First-principles data

| compound | symmetry | case | method | remark | result | experiment |
|---|---|---|---|---|---|---|
| titanium cobalt phosphide TiCo2P2 | P-3m1 | (11-20)-oriented surface, 3.6 Å slab | BEEF-vdW | - | calculated energy band gap 0.00 eV | - |
| Al27Cu2Ni16 intermetallic | Cm | pair arrangement: intermediate | r²SCAN | - | density of states N(E) averaged over approximately EF ± 0.4 eV 0.236 states/eV per atom; pair interaction energy E_int (negative values indicate attraction) 0.008 eV | - |
| AgTeI | C2/m | (010)-oriented surface, 8.4 Å slab | HISS+SOC | - | E_vac − EF 5.55 eV | - |
| lanthanum zinc silicide LaZnSi | P6_3/mmc | - | GGA-PBEsol | - | density of states N(E) averaged over approximately EF ± 0.4 eV 0.642 states/eV per atom | - |
| L12 TiPd3 | - | Na_Ti center, dopant: Na, 25% | r²SCAN | doubtful: the average over energy may be far from the value at the Fermi level itself, and can even change the other way | density of states N(E) averaged over approximately EF ± 0.4 eV 0.652 states/eV per atom | - |
| barium palladium copper phosphide Ba2Pd6CuP | R-3m | - | r²SCAN | - | formation energy per atom -0.55 eV atom⁻¹ | - |
| Pd2GeO6 | - | neutral V_O center (next to 3 Pd) in a sheet, supercell of 27 atoms | LAK | - | calculated width of the largest electronic gap close to EF 1.092 eV; calculated occupied-unoccupied gap 1.092 eV | - |
| Sr5MgIn4 intermetallic | - | (110) film, thickness ~9 Å, Ga replacing the outermost In atoms | GGA-PBEsol | - | density of states N(E) averaged over approximately EF ± 0.2 eV 0.920 states/eV per atom | - |
| silver bismuth aluminum sulfide Ag2BiAlS4 | Pmn2_1 | P_S center (site 1 of 3), dopant: P, 6.25% | GGA-PBEsol | doubtful | net spin magnetic moment per cell 0.499 μ_B; largest atomic spin magnetic moment 0.081 μ_B | - |
| 8H-ZnS | - | Re_Zn center (site 2 of 4), 1-in-24 replacement | r²SCAN | - | unit cell dimension a 3.803 Å; c 25.00 Å; avg. dopant–NN distance (4 neighbors) 2.318 Å; relative change in mean atomic volume 0.038 % | - |
| Nb5C2 | C2/c | (001) surface, 13.6 Å film | HSE | doubtful: it includes the strain energy of another functional's geometry | surface energy per unit area 2.58 J m-2 | - |
| strontium tin telluride SrSn2Te3 | Pmc2_1 | - | BEEF-vdW | - | conduction-band effective mass 0.17 m_e | - |
| LaRuNAs | P4/nmm | (100) surface, 6.1 Å film | BLYP | doubtful: it includes the strain energy of another functional's geometry | surface energy per unit area 1.02 J m-2 | - |
| Ba2CdTeO6 | Fm-3m | - | r²SCAN | - | calculated Eg^dir 1.858 eV | Ba2CdTeO6 (I4/m): band gap = 3.3 eV (powder, diffuse reflectance) |
| Pb3STeSe | C2/m | - | GGA-PBEsol | doubtful | hole effective mass mh* harmonically averaged over directions 0.105 m_e | - |
| SiSe2 | P-4m2 | sheet, 3 layers | HSE06+D3 | - | calculated energy band gap 2.01 eV | bulk SiSe2 (phase not stated): band gap = 2.4 eV |
| Y6MnSn2 | P-62m | (10-10) surface, 20.9 Å film | HSE | - | magnetic moment per atom 0.02 μB per atom | - |
| ZrTiSi | - | (001) film, about 7 Å thick (on the ordered crystal's own axes) | PBEsol+DMFT | - | largest screened d-shell local moment in the paramagnetic phase 0.275 μ_B; max. instantaneous d moment 1.641 μ_B; quasiparticle mass renormalization 1.171 | - |
| tantalum tungsten molybdenum nitride TaWMoN3 | P3 | Sb_Mo center, 1-in-6 replacement | r²SCAN+rVV10+SOC | doubtful: it includes the strain energy of another functional's geometry | substitution energy 3.69 eV | - |
| Li3SbNi2O6 | C2/m | - | r²SCAN+rVV10 | - | largest atomic spin magnetic moment 1.663 μ_B | ordered moment = 1.62 μB (for Ni, at a low temperature, by neutron diffraction, on a powder) |
| RbK2Bi | P-6m2 | Ba substituting for K (next to 3 Bi and 6 K), 1 in 12 | BLYP | doubtful: the moment doesn't fit the electron count, so bands are partly filled on this k-mesh | net spin magnetic moment per cell 0.750 μ_B; largest atomic spin magnetic moment 0.093 μ_B | - |
| CaSnTeO6 | P312 | - | GGA-PBEsol | - | hole effective mass mh* harmonically averaged over directions 3.447 m_e | - |
| titanium molybdenum selenide TiMo2Se6 | P3m1 | Te_Se center (site 6 of 6), 1-in-24 replacement | mBEEF | - | density of states N(E) averaged over approximately EF ± 0.4 eV 0.201 states/eV per atom | - |
| Hf2VC3 | I4/mmm | (110) surface, 6.7 Å film | r²SCAN | - | E_vac − EF 3.59 eV | - |